First-principles data

Y2Mg3P4 [P-43m, no. 215] (on the lattice of Mg3Y2As4) was studied in HSE06@PBE, where its computed direct band gap equals 2.588 eV. Within r²SCAN, ordered Ba0.5Ca0.5SnO3 [P4/mmm, no. 123] is found to have a computed direct band gap of 3.336 eV. Within GGA-PBEsol, Nb2MgPbSr2O9 [P-3m1, no. 164] (at 15 GPa) is found to have a computed direct band gap of 3.198 eV. ordered ZnSe0.5S0.5 [P3m1, no. 156] (+2% uniaxial strain along [11-20], other dimensions held) was studied in r²SCAN+D3(BJ)-ATM, where its computed direct band gap equals 2.006 eV. Within GGA-PBEsol, CuSbOSe [R3m, no. 160] (at 2 GPa) is found to have a computed direct band gap of 1.058 eV. Within HSE06@PBE, NbNaO3 [Pna21, no. 33] is found to have a computed direct band gap of 4.358 eV. As measured, NbNaO3 (Pbcm) has a smallest direct gap of 4.45 eV (295 K, spectroscopic ellipsometry). Within PBE0, Sn3MgO4 [P4mm, no. 99] is found to have a computed direct band gap of 2.996 eV. Within GGA-PBEsol, ordered Ga0.5Al0.5N [P3m1, no. 156] (+2% uniaxial strain along [0001]) is found to have a computed direct band gap of 2.510 eV. Within HSE, a sheet of InOCl (+2.4% biaxial strain in its plane) is found to have a computed direct band gap of 4.039 eV. Within GW (G₀W₀@PBE), PbTiO3 [Amm2] (on the lattice of PbZrO3) is found to have a computed direct band gap of 4.438 eV. Al2ScYN4 [P2/m, no. 10] was studied in HSEsol, where its computed direct band gap equals 1.686 eV. Within HSE06@PBE, Ca2Zn2S3Se [P3m1] is found to have a computed direct band gap of 2.478 eV. Cu2O [Pn-3m, no. 224] (+1.5% biaxial strain in the (001) plane, other dimensions held) was studied in GGA-PBE, where its computed direct band gap equals 0.489 eV. In experiments on unstrained Cu2O (cuprite, Pn-3m), the band gap is 2.2 eV. Mg4H7F [Amm2] (-0.5% uniaxial strain along [010]) was studied in HSE06@PBE, where its computed direct band gap equals 5.946 eV. Ge4N4OS [Cm, no. 8] (+1% uniaxial strain along [010]) was studied in PBE+D3, where its computed direct band gap equals 2.775 eV. Within HSE, GaScO3 [P3m1] (on the lattice of AlScO3) is found to have a computed direct band gap of 3.707 eV.